Computed values

When a (1 1 0)-oriented surface of Cl6CsKSn [F-43m] (thickness t = 11.2 Å) is calculated with PBE, the CBM depth below vacuum is 4.67 eV.

When a vanadium-for-Sn substitution in kesterite-type CZTSe (substituted fraction x = 1/4) is calculated with LDA, the calculated HOMO-LUMO gap is 0.000 eV.

We ran LDA on a neutral Al antisite on the In site in AlInN2 [R3m] (28-atom supercell, referenced to the pure elements) (remark: doubtful: it includes the strain energy of another functional's geometry) and found that its energy of formation is -2.93 eV.

We ran PBE+D3(BJ) on MgZnO2 [Cmmm] and found that its calculated smallest valence-to-conduction band gap at the same k-point is 2.065 eV. Experimentally, MgZnO2 (alloy, P63mc) has a band gap of 4.5 eV (film).

When MgO4Sn3 [Pmm2] is calculated with LDA, the lowest zone-center optical phonon frequency (negative if imaginary) is 72.13 cm⁻¹.

We ran PBEsol on a freestanding sheet of Br5INa2Re and found that its largest atomic spin magnetic moment is 2.159 μB.

We ran PBEsol on neutral interstitial S in spinel iron chromium sulfide (supercell of 28 atoms) and found that its D(E) averaged from about 0.4 eV below to about 0.4 eV above E_F is 0.629 states/eV per atom, its DOS spin polarization near E_F is 46.30 %, its net spin magnetisation per cell is 8.008 μB and its largest atomic spin magnetic moment is 2.641 μB.

We ran MACE-MPA-0 (machine-learned potential) on C4CuIrRb4 [P-3m1] and found that its volume per atom is 26.1 Å³/atom.